MoN<sub>2</sub>Zr (R-3m) (at p = 10 GPa) was studied in DFT-r2SCAN, where its unit-cell edge length a equals 3.165 Å, its c equals 14.82 Å, its density ρ equals 8.341 g/cm3 and its mean NN distance equals 2.204 Å.
Within DFT-r2SCAN, a two-dimensional crystal of S<sub>8</sub>Sn<sub>3</sub>Zr (in-plane strain: -2.4%, biaxial) is found to have an average electron effective mass of 0.34 mₑ.
MoReS<sub>4</sub> (P-6m2) (at p = 6 GPa) was studied in rev-vdW-DF2, where its mean density of states in a window of roughly ±0.2 eV centred on E<sub>F</sub> equals 0.492 states/eV per atom.
Within DFT-PBEsol, TlSe-type InS<sub>2</sub>Tl is found to have a calculated minimum vertical band gap of 0.651 eV. As measured, InS2Tl (layered, C2/c) has a smallest direct gap of 2.58 eV (10 K, absorption and reflection spectroscopy).
Within GFN1-xTB (tight binding), Si5GeN8 (Pm) (-1.5% uniaxial strain along [100]) is found to have a cell volume per atom of 11 Å3/atom.
Within CHGNet 0.3.0 (machine-learned potential), antifluorite Mg2Sn (Fm-3m) (at 1 GPa) is found to have a cell volume per atom of 26 Å3/atom. In experiments on Mg2Sn (Fm-3m) at ambient pressure, the volume is 25.73 Å³/atom (diffraction).
Ga2AlP3 (P3m1) (+1% biaxial strain in the (0001) plane) was studied in DFT-PBEsol, where its unit-cell edge length a equals 3.891 Å, its c equals 9.389 Å, its density ρ equals 3.498 g/cm3, its mean NN distance equals 2.362 Å, its minimum distance from P to its nearest neighbors equals 2.355 Å and its longest P bond length in the first coordination shell equals 2.375 Å.
Within DFT-PBE, AsIn<sub>6</sub>P<sub>3</sub>Sb<sub>2</sub> (Pm) (remark: doubtful: it includes the strain energy of another functional's geometry) is found to have an E<sub>form</sub> of -0.2 eV per atom.
AlIn<sub>5</sub>N<sub>6</sub> (P3m1) was studied in DFT (LDA), where its calculated minimum vertical band gap equals 0.216 eV.
Within DFT-PBEsol, Hg<sub>2</sub>STe (R-3m) (cell parameters taken from Ga<sub>2</sub>TeS) is found to have a mean density of states in a window of roughly ±0.2 eV centred on E<sub>F</sub> of 0.488 states/eV per atom and an avg. Fermi velocity v<sub>F</sub> of 6.857 10⁵ m/s.
Within HSEsol, rutile O<sub>2</sub>Ti (P4<sub>2</sub>/mnm) is found to have a calculated minimum vertical band gap of 3.279 eV. Measurements on it find a smallest direct gap of 3.2 eV (rutile).
Within DFT-PBEsol, CsF<sub>6</sub>Nb (R-3) (-0.5% [0001] uniaxial strain) (remark: without LO-TO splitting) is found to have a maximum zone-center phonon frequency (no LO-TO splitting) of 656 1/cm.
N<sub>8</sub>Si<sub>3</sub>Zr<sub>3</sub> (P31c) was studied in DFT-PBEsol, where its average electron effective mass equals 1.54 mₑ.
Within DFT-PBEsol, Ba8Sb4OH2 (I4/mmm) (+1.2% biaxial strain in the (001) plane) is found to have a cell volume per atom of 34 Å3/atom.
TiW<sub>3</sub> (C2/m) (+1% [010] uniaxial strain) was studied in DFT-PBEsol, where its mean density of states in a window of roughly ±0.2 eV centred on E<sub>F</sub> equals 0.688 states/eV per atom, its E(ε) − E(0) equals 1.229 meV/atom and its σ (uniaxial, tension positive) equals 2.575 GPa.
CN<sub>8</sub>Si<sub>5</sub> (I-4) was studied in PET-OMat-S+D3(BJ) (machine-learned potential), where its cell volume per atom equals 9 Å3/atom.